TiIr<sub>4</sub>Ga<sub>3</sub> (#229) was studied in r²SCAN, where its mass per unit volume equals 15.12 g/cm³, its energy relative to competing phases equals 80 meV/atom, its E<sub>coh</sub> equals 5.80 eV atom⁻¹ and its electronic density of states at the Fermi level N(E<sub>F</sub>) equals 0.62 per eV per atom.

LiMoO<sub>2</sub> (#227) was studied in r²SCAN+U, where its volume per atom equals 10.2 Å³/atom.

Within r²SCAN, Ti<sub>3</sub>NbC<sub>4</sub> (#139) is found to have a ΔE_H* (r2SCAN) of -0.42 eV.

Nb<sub>6</sub>Ni<sub>16</sub>Ge<sub>3</sub>As<sub>4</sub> (#166) was studied in r²SCAN, where its electronic density of states at the Fermi level N(E<sub>F</sub>) equals 0.82 per eV per atom.

Within r²SCAN, CaNi<sub>6</sub>InN<sub>2</sub> (#225) is found to have a volume per atom of 11.6 Å³/atom.

WO<sub>3</sub> (#161) was studied in r²SCAN, where its volume per atom equals 13.5 Å³/atom. Experimentally, WO3 (P21/c) has a volume of 13.24 Å³/atom (diffraction).

Be on Al's site in AgAlSnS4 (I-4) was studied in the study of a defect (r²SCAN, against HSE06's band edges, with one trapped carrier's self-interaction removed), where its energy of formation of the defect with the Fermi energy at the gap centre, in the growth limit that favours it equals 0.42 eV.

VF<sub>5</sub> (#1) was studied in r²SCAN+rVV10, where its volume per atom equals 18.4 Å³/atom. When VF5 (Pnma) is measured, the volume is 14.16 Å³/atom (diffraction).

The (111) face of La<sub>4</sub>MgNi (#216) (non-spin-polarized) was studied in GGA-PBEsol, where its surface energy σ equals 0.90 J m-2.

Within r²SCANh, Cd<sub>16</sub>Be<sub>3</sub>PdS<sub>20</sub> (#82) is found to have a formation enthalpy of -0.82 eV atom⁻¹.

Ba3La2Sb3 (P63/mcm) was studied in r²SCAN, where its volume per atom equals 38.4 Å³/atom.

Within r²SCAN, the (100) face of Th<sub>4</sub>RhSn<sub>4</sub> (#215) is found to have a work function of 3.93 eV.

Ru<sub>2</sub>NbGe (#139) was studied in r²SCAN, where its bulk modulus B<sub>0</sub> equals 251 GPa.

TmIrGa (#62) was studied in r²SCAN (remark: 4f moments left out), where its net magnetization equals 0.00 μB per atom.

Within HSE, Ba<sub>7</sub>AgCu<sub>8</sub>Si<sub>16</sub>O<sub>48</sub> (#1) is found to have a volume per atom of 13.9 Å³/atom.

Cs<sub>3</sub>SiB<sub>11</sub>H<sub>2</sub> (#63) was studied in HSE, where its calculated energy band gap equals 0.85 eV.

The (001) face of Mn<sub>5</sub>GeB<sub>2</sub> (#140) (slab: large) was studied in RPBE, where its H adsorption energy (RPBE) equals -0.41 eV, its N adsorption energy (RPBE) equals -1.38 eV and its RPBE adsorption energy difference E<sub>ads</sub>(H) − E<sub>ads</sub>(N) equals 0.98 eV.

Ti<sub>3</sub>Ta<sub>2</sub>WO<sub>14</sub> (#11) was studied in r²SCAN+rVV10, where its bulk modulus B<sub>0</sub> equals 134 GPa.

Within r²SCAN, BaTb<sub>2</sub>O<sub>4</sub> (#63) is found to have a bulk modulus B<sub>0</sub> of 124 GPa.

Within r²SCAN, MgPdTeO<sub>6</sub> (#102) is found to have an electronic dielectric permittivity ε<sub>el</sub> (r2SCAN meta-GGA) of 6.59.

The (170) face of FeAlB (#63) was studied in r²SCAN, where its work function equals 4.52 eV.

ZnGa<sub>2</sub>GeAsP<sub>3</sub> (#8) was studied in r²SCAN, where its formation enthalpy equals -0.39 eV atom⁻¹.

Within r²SCAN, the (10-10) face of Ba<sub>6</sub>IrGa<sub>2</sub> (#189) is found to have a work function of 2.07 eV.

RaCu<sub>16</sub>Hg<sub>7</sub>Ge<sub>8</sub>S<sub>32</sub> (#111) was studied in r²SCANh, where its mass per unit volume equals 5.46 g/cm³ and its energy relative to competing phases equals 21 meV/atom.